Computed values

| formula | symmetry | functional | atomic volume [A^3/atom] | experiment |
|---|---|---|---|---|
| As2 Zn1 | P2_1/c | HSE06 | 23.5 | volume 23.29 Å³/atom (diffraction) |
| trigonal Se | P3_221 | PBE0 | 33.0 | volume 26.10 Å³/atom (diffraction) |
| Ba1 O8 Se1 V2 | Pnma | PBE+U | 14.9 | volume 14.02 Å³/atom (296 K, diffraction) |
| L10 PtHg | - | r2SCAN+rVV10 | 17.3 | volume 16.88 Å³/atom (diffraction) |
| Eu1 K1 P1 Se4 | P2_1/m | PBE+D3 | 27.9 | volume 29.30 Å³/atom (173 K, diffraction) |
| KClO4 | Pnma | revPBE+D3 | 15.9 | volume 14.80 Å³/atom (120 K, diffraction) |
| cubic Na2S | - | r2SCANh | 23.0 | volume 23.39 Å³/atom (diffraction) |
| rock-salt RbF | - | LAK | 21.9 | volume 22.43 Å³/atom (diffraction) |
| chalcopyrite LiGaTe2 | - | MS2 | 29.7 | - |
| zircon (ZrSiO4) | - | optB88-vdW | 11.1 | volume 10.88 Å³/atom (diffraction) |
| colquiriite LiCaAlF6 | - | rev-vdW-DF2 | 11.8 | volume 11.63 Å³/atom (diffraction) |
| Al1 Au2 Hf1 | Fm-3m | OFR2 | 17.5 | - |